DFT results

crystal	space group	case	method	remark	result	measured
Sn3SSe5	Cm	sheet, 2 layers	PBE+D3(BJ)	doubtful	valence band maximum below the vacuum level 5.87 eV	-
GeNbNi2	Pmmn, no. 59	(100) face, 6.0 Å thick layer	GGA-PBE	-	electronic DOS in a window of about ±0.2 eV centered on the Fermi energy 0.956 states/eV per atom	-
laitakarite (Bi4Se3)	R-3m, no. 166	V_Se[0] (6-fold site), supercell of 28 atoms	PBE+D3(BJ)	-	mean radial shift ⟨Δr⟩ of the defect's first neighbours (negative if inward) -0.114 Å; largest displacement of a host atom 0.146 Å	-
Ga3PSb2	Imm2, no. 44	(010) face, 18.7 Å thick layer	HSE06@PBE	-	CBM depth below vacuum 3.98 eV	-
Ni3S2	R32, no. 155	-	MACE-MPA-0 (machine-learned potential)	-	formation energy per atom -0.36 eV per atom	formation enthalpy = -203 kJ/mol (trigonal, 298 K)
GeSi5C5Sn	R3	P substituting for Si (site 2 of 3), 1 in 10	GGA-PBE	doubtful	total spin moment m_s of the cell 0.099 Bohr magnetons; largest single-site spin moment (m_max) 0.016 Bohr magnetons	-
rock salt FRb	Fm-3m, no. 225	-	PBE+D3	-	m_e* 0.48 m_0	-
alpha-GeSe	-	-	rev-vdW-DF2	-	cell volume per atom 23.6 A^3/atom	volume = 22.57 Å³/atom (diffraction)
Hf2Zr3N5	C2/m	neutral H interstitial, 30-atom cell, from the pure elements	r²SCAN+SOC	doubtful: it includes the strain energy of another functional's geometry	ΔE_f 1.29 eV	-
S4SnV	C2/m, no. 12	sheet, 1-layer	PBE+D3(BJ)	-	formation energy per atom -0.54 eV per atom	-
Hf4N5Zr	Immm, no. 71	O_N (site 3 of 3), doped with 20% oxygen	r²SCAN	-	length of lattice vector a 3.198 Å; length of lattice vector b 4.524 Å; lattice parameter c 16.02 Å; average distance from the impurity site to the 6 nearest atoms 2.290 Å; per-atom volume change ΔV/V_0 -0.083 %	-
AgAl2LiPd4	R-3m, no. 166	Cd_Al, doped with 25% cadmium	GGA-PBEsol	doubtful	electronic DOS in a window of about ±0.4 eV centered on the Fermi energy 0.346 states/eV per atom	-
NbReS6W	Cm, no. 8	-	MACE-MPA-0+D3(BJ) (machine-learned potential)	without LO-TO splitting	maximum zone-center phonon frequency (no LO-TO splitting) 409 cm^-1	-
MoS2Se2Ta	P-6m2, no. 187	P_S, 1 of 8 replaced	GGA-PBE	doubtful: it includes the strain energy of another functional's geometry	substitution energy E_sub 1.36 eV	-
corundum-type Ga2O3	-	(0001) face, 9.1 Å thick layer	PBE+D3(BJ)	doubtful: it includes the strain energy of another functional's geometry	surface energy γ 1.51 J/m²	-
O2Si	I4_1/amd, no. 141	-	HSE	-	calculated energy band gap 8.15 eV	O2Si (phase not stated): band gap = 8.95 eV